As measured, K2TeO3 (P-3) has a volume of 20.11 Å³/atom (diffraction).
Task: estimate the r2SCANh result for potassium tellurate(IV) (K<sub>2</sub>TeO<sub>3</sub>) in No. 147.
Answer: volume per atom 20.0 A^3/atom